DFT results

Ti$_2$RuIrO$_8$ (space group Cmm2) (uniaxial strain ε = -1% along [010]) was studied in DFT-PBE, where its volume per atom equals 11 A^3/atom. When unstrained CuF2 (P21/c) is measured, the volume is 11.45 Å³/atom (diffraction). Within DFT-PBE, monoclinic CuF$_2$ (uniaxial strain ε = -3% along [001]) (remark: not the ground state) is found to have a volume per atom of 12 A^3/atom. CsRbSnF6 (space group P-3m1) (P-3m1 order with 0% unlike pairs) was studied in DFT-PBEsol, where its volume per atom equals 18 A^3/atom. In the lab, SnO (P4/nmm) shows a volume of 17.46 Å³/atom (diffraction). romarchite (SnO) was studied in r²SCAN+D3(BJ), where its volume per atom equals 17 A^3/atom.